We ran PBE+D3 on Li$_{2}$CuO$_{2}$ in No. 71 and found that its mean atomic volume is 9.6 Å^3/atom. In the lab, Li2CuO2 (Immm) shows a volume of 9.80 Å³/atom (diffraction).

We ran r2SCAN+rVV10 on ReTcTe$_{4}$ in No. 2 and found that its mean atomic volume is 25.6 Å^3/atom.